First-principles data

According to DFT (PBEsol), thorutite (thorium titanate) has a softest optical mode frequency at q = 0 (negative if unstable) of 107.9 cm⁻¹, a mean clamped-ion dielectric constant of 5.538 and an orientationally averaged refractive index in the long-wavelength limit of 2.353.
According to DFT (PBEsol), Ag3Na3O2I2 (space group No. 115) has a lattice parameter a of 4.635 Å, a unit cell dimension c of 8.991 Å, a ρ_calc of 5.831 g/cm3, an average distance from each atom to its closest neighbor of 2.452 Å, a min. Ag–1NN distance of 2.193 Å and a distance from silver to the furthest atom in its first coordination sphere of 2.323 Å.
According to PET-OMat-S (machine-learned potential), CoPd5Ge3 (space group No. 38) has a formation energy per atom of -0.45 eV atom⁻¹.
At the rSCAN level, AlZr6Sb (space group No. 187) (at 7.5 GPa) shows a theoretical band gap of 0.00 eV.
At the PBE0 level, ordered Ge0.75Si0.25 (space group No. 156) shows a theoretical band gap of 1.52 eV.
At the HSE06@PBE level, ordered Hg0.5Zn0.5S (space group No. 156) shows a theoretical band gap of 1.45 eV.
According to DFT (PBE), Mg2PBr (space group No. 166) has a formation energy per atom of -0.95 eV atom⁻¹.
According to PET-MAD-S 1.6 (machine-learned potential), cubic tungstia (-3% uniaxial strain along [111]) (remark: without LO-TO splitting) has a highest phonon wavenumber at q = 0 (without LO–TO splitting) of 583 cm⁻¹.
According to DFT (PBEsol), Al2AgCo (space group No. 123) (+2% uniaxial strain along [001]) (remark: without LO-TO splitting) has a highest phonon wavenumber at q = 0 (without LO–TO splitting) of 346 cm⁻¹.
According to DFT (PBEsol), cooperite (platinous sulfide) (+1.5% biaxial strain in the (001) plane) has a V/N of 18.6 Å³ per atom. When unstrained PtS (P42/mmc) is measured, the volume is 18.36 Å³/atom (diffraction).
According to rev-vdW-DF2, Sc2YAl2N5 (space group C2/m) has a theoretical band gap of 0.60 eV.
At the DFT (LDA) level, niobium(IV) oxide (NbO2) (space group No. 141) (-1.5% biaxial strain in the (110) plane) shows a mean density of states in a window of roughly ±0.2 eV centred on EF of 0.246 states/eV per atom, a strain energy of 4.576 meV per atom and an average in-plane stress (tensile positive) of -4.433 GPa.
According to DFT (PBEsol), 1T-platinum ditelluride (-1% biaxial strain in the (10-10) plane) (remark: without LO-TO splitting) has a highest phonon wavenumber at q = 0 (without LO–TO splitting) of 178 cm⁻¹.
According to DFT (PBE), TiCSi2O8 (space group No. 143) has a V/N of 15.9 Å³ per atom.
According to PET-MAD-S 1.6+D3(BJ) (machine-learned potential), MoSeTe (space group No. 187) has a shear modulus (VRH average) of 29.27 GPa, a VRH-averaged elastic modulus E of 69.68 GPa, an elastic stiffness c11 of 140.4 GPa, an elastic stiffness c12 of 16.36 GPa, an elastic stiffness c13 of 11.24 GPa and an elastic stiffness c33 of 38.98 GPa.
According to PBE+D3(BJ), PtVSSe3 (space group No. 156) has a V/N of 19.4 Å³ per atom.
According to DFT (PBE), Pt3Al (space group Pm-3m) has a ρ_calc of 16.91 g/cm3, an average distance from each atom to its closest neighbor of 2.770 Å, a lattice parameter a of 3.917 Å and an average distance from the Al site to its 12 nearest neighbors of 2.770 Å. Experimentally, it has a = 3.876 Å (Cu3Au type). Experimentally, Pt3Al (phase not stated) has a density of 17.453 g/cm³ (X-ray).
According to EAM (force field), WTa (space group No. 65) (-4.5% uniaxial strain along [010], other dimensions held) (remark: without LO-TO splitting) has a highest phonon wavenumber at q = 0 (without LO–TO splitting) of 204 cm⁻¹.
According to PET-OMat-S (machine-learned potential), ordered SbP1.25As0.75Ga (space group No. 8) has a V/N of 25.2 Å³ per atom.
At the PBE+D3(BJ) level, ordered W0.5Mo0.5S1.75Se0.25 (space group No. 8) (-1.2% biaxial strain in the (100) plane) shows a distance from sulfur to the furthest atom in its first coordination sphere of 2.404 Å and a strain along the (100) plane normal of 0.427 %.
According to HSE06@PBE, thenardite (disodium sulfate) (space group No. 70) (+3% biaxial strain in the (001) plane) has a theoretical direct band gap of 6.924 eV.
At the DFT (PBE) level, ordered MgSe0.75S0.25 (space group No. 221) (+3.6% shear strain between [001] and [110]) shows a softest optical mode frequency at q = 0 (negative if unstable) of 78.33 cm⁻¹, a mean clamped-ion dielectric constant of 6.257 and an orientationally averaged refractive index in the long-wavelength limit of 2.501.
According to DFT (PBEsol), PbCsCl2Br perovskite (space group No. 123) (-3% uniaxial strain along [100], other dimensions held) has a softest optical mode frequency at q = 0 (negative if unstable) of -57.52 cm⁻¹.
At the DFT (PBE) level, an atomically thin sheet of PtSn2S4Se2 (-1.6% biaxial strain in its plane) shows an average distance from each atom to its closest neighbor of 2.493 Å, a thickness t measured between outermost atomic centres of 3.062 Å, a min. Se–1NN distance of 2.522 Å and a distance from selenium to the furthest atom in its first coordination sphere of 2.691 Å.
According to DFT (PBEsol), Ni4Co2PdMn (space group No. 25) (remark: doubtful) has a magnetic moment per atom of 0.99 Bohr magnetons per atom.
At the GFN1-xTB (tight binding) level, TiS2 (space group P-3m1) (+2.4% biaxial strain in the (0001) plane) (remark: doubtful: it relaxed to a cell whose proportions differ from the given one's by over 8%) shows a softest optical mode frequency at q = 0 (negative if unstable) of 209.9 cm⁻¹.
At the PET-MAD-S 1.6 (machine-learned potential) level, ordered CGe0.5Si2.5 (space group No. 8) shows a V/N of 15.1 Å³ per atom.
At the DFT (PBEsol) level, ordered Ta0.5Nb0.5WO4 (space group No. 6) shows a formation energy per atom of -2.27 eV atom⁻¹.
At the HSE06@PBE level, cubic strontium tin oxide (at 2.5 GPa) shows a theoretical band gap of 3.33 eV. Experimentally, SrSnO3 (Pnma) at ambient pressure has an optical gap of 4.1 eV (roughly, an indirect gap, at an unstated temperature).
At the DFT (PBE) level, SrMnSbF (space group P4/nmm) (-0.75% biaxial strain in the (001) plane) shows a largest local magnetic moment (spin contribution) of 4.266 μB.
According to PET-OMAD-S (machine-learned potential), PtP2 (space group Pa-3) (on the lattice of PtAs2) has a shear modulus (VRH average) of 83.76 GPa, a VRH-averaged elastic modulus E of 189.0 GPa, an elastic stiffness c11 of 219.4 GPa, an elastic stiffness c12 of 17.33 GPa, an elastic stiffness c44 of 73.88 GPa and a Poisson's ratio (Hill) of 0.128.
According to DFT (PBEsol), GaAl2Sb3 (space group Imm2) has a shear modulus (VRH average) of 29.49 GPa and a VRH-averaged elastic modulus E of 74.68 GPa.